SCAN predicts that rutile WO2 (P42/mnm) has a mean atomic volume of 11 A^3/atom. As measured, WO2 (P21/c) has a volume of 11.09 Å³/atom (diffraction).

PET-MAD-S 1.6 (machine-learned potential) gives AlWNbTa (P4/mmm) ((4,4) superlattice) a mean atomic volume of 17 A^3/atom.

EAM (force field) predicts that AgNiCu₄ (Amm2) has a mean atomic volume of 13 A^3/atom.

DFT (PBEsol) predicts that CoPdMn2 (R-3m) has a mean atomic volume of 13 A^3/atom.

DFT (PBEsol) gives tiemannite (HgSe) a mean atomic volume of 29 A^3/atom. Experimentally, it has a volume of 28.15 Å³/atom (diffraction).

PET-OMAD-S (machine-learned potential) gives TaZrC₂ (R-3m) ((2,2) superlattice) a mean atomic volume of 12 A^3/atom.

r2SCAN meta-GGA gives Al₄Rh (I4/m) a mean atomic volume of 15 A^3/atom.

PET-OMat-S (machine-learned potential) gives VTaZr₂N₂ (P4mm) a mean atomic volume of 14 A^3/atom.

DFT (PBEsol) gives InPdNiCoSb (Pmm2) ((1,1) superlattice) a mean atomic volume of 16 A^3/atom.

DFT (PBEsol) predicts that Pt₃Zn₃Ta₂ (Pmc2₁) ((2,2) superlattice) has a mean atomic volume of 15 A^3/atom.

DFT (PBEsol) predicts that Cu₂NiSr (R3m) has a mean atomic volume of 19 A^3/atom.

PET-OMAD-S (machine-learned potential) predicts that MgAu2Ga (P63/mmc) has a mean atomic volume of 18 A^3/atom. In the lab, it shows a volume of 17.91 Å³/atom (297 K, diffraction).

r2SCAN meta-GGA predicts that Sc4ZrTiO2 (P-3m1) (2 + 2 superlattice) has a mean atomic volume of 17 A^3/atom.

PET-MAD-S 1.6 (machine-learned potential) gives Sn₂CaSe₃ (P-3m1) a mean atomic volume of 27 A^3/atom.

DFT (PBEsol) predicts that Cd₂Pd₃Ni₃ (P-6m2) ((1,1) superlattice) has a mean atomic volume of 14 A^3/atom.

DFT (PBEsol) gives SrLiIn2Sn (I4mm) a mean atomic volume of 26 A^3/atom.

PET-OMat-S (machine-learned potential) gives Ca₃Sr₃SeTeS₄ (C2) ((2,2) superlattice) a mean atomic volume of 28 A^3/atom.

PET-OMAD-S (machine-learned potential) gives ordered Ta₃Al₀.₅Ga₀.₅ (Amm2) ((1,1) superlattice) a mean atomic volume of 17 A^3/atom.

HISS predicts that Cr2Co (Fd-3m) has a mean atomic volume of 11 A^3/atom.

PET-OMAD-S (machine-learned potential) predicts that NbTaTi₂C₃ (P2₁/m) ((2,2) superlattice) has a mean atomic volume of 12 A^3/atom.

r2SCAN meta-GGA predicts that delafossite CoPtO₂ has a mean atomic volume of 10 A^3/atom.

HSE06 hybrid DFT predicts that NaLiTa2O6 (R3) (2 + 2 superlattice) has a mean atomic volume of 11 A^3/atom.

PET-OMAD-S (machine-learned potential) predicts that Al3BiTe2 (I4/mmm) has a mean atomic volume of 24 A^3/atom.

HSE06 hybrid DFT gives RhV (Cmmm) a mean atomic volume of 13 A^3/atom. Experiment gives RhV (P4/mmm) a volume of 13.58 Å³/atom (diffraction).